DFT results

With PBEsol, we obtain for alpha-Ca an isotropic shear modulus of 7.79 GPa, an isotropic Young's modulus of 20.3 GPa, an isotropic Poisson's ratio of 0.306, an elastic constant C11 of 22.8 GPa, an elastic constant C12 of 14.9 GPa and an elastic constant C13 of 14.9 GPa. As measured, it has a shear modulus of 8 GPa, a Young's modulus of 20 GPa (fcc), a Poisson's ratio of 0.31 (fcc, polycrystal), a C11 of 27.8 GPa (inelastic neutron scattering) and a C12 of 16 GPa (single crystal).